Simulation summary

Q: What does MACE-MPA-0 (machine-learned potential) give for bcc vanadium?
A: The average volume per atom is 13.2 Å³ per atom.
As measured, V (Im-3m) has a volume of 13.89 Å³/atom (diffraction).

Task: estimate the DFT (PBE) result for sphalerite (zinc sulfide) (P = 6 GPa).
Answer: average volume per atom 18.8 Å³ per atom
In experiments on ZnS (F-43m) at ambient pressure, the volume is 19.84 Å³/atom (diffraction).

Q: What does PET-OMat-S (machine-learned potential) give for Mo2CrN3 (Cmc21, no. 36) ((001) biaxial strain, ε = +1.2%)?
A: The average volume per atom is 9.7 Å³ per atom.

Q: What does CHGNet 0.3.0 (machine-learned potential) give for Mg3SeTe2 (Imm2, no. 44)?
A: The average volume per atom is 31.9 Å³ per atom.